As measured, ThAsSe (P4/nmm) has a band gap of 0 eV (metallic, no gap). With r2SCAN meta-GGA, we obtain for ThAsSe (space group P4/nmm) a calculated energy band gap of 0.0 eV.
Calculations on BaAl₂Te₄ (space group P4/nbm) with r2SCAN+rVV10 yield a calculated energy band gap of 1.9 eV.
With HSE06+D3, we obtain for matlockite-type SrBrF (space group P4/nmm) a calculated energy band gap of 6.4 eV.
Calculations on Cd₃Zn₈SnTe₁₂ (space group P1) with DD-RSH-CAM with spin-orbit coupling yield a calculated energy band gap of 1.4 eV.
Measurements on SnTe (phase not stated) find a band gap of 0.3 eV (4.2 K, direct, band order inverted at L). Calculations on SnTe (space group Pnma) with HSE06 hybrid DFT yield a calculated energy band gap of 0.3 eV.
With HSE06 hybrid DFT, we obtain for SnSbTe₃ (space group R-3) a calculated energy band gap of 0.3 eV.
Calculations on Ag12GaAl11Se12S12 (space group P1) with r2SCANh yield a calculated energy band gap of 2.7 eV.
Calculations on Ba₂SrSeO₆ (space group Fm-3m) with HSE06 hybrid DFT yield a calculated energy band gap of 4.6 eV.
With G0W0 with spin-orbit coupling, we obtain for cubic perovskite CsCaBr₃ (space group Pm-3m) a calculated energy band gap of 7.2 eV.
With r2SCAN+rVV10, we obtain for spinel CdIn₂O₄ a calculated energy band gap of 1.6 eV.
With HSE06 hybrid DFT, we obtain for PdGe₂ (space group Pnnm) a calculated energy band gap of 0.0 eV.
With DD-r2SCANH with spin-orbit coupling, we obtain for Mg₃ZnTe₄ (space group Pmm2) a calculated energy band gap of 3.2 eV.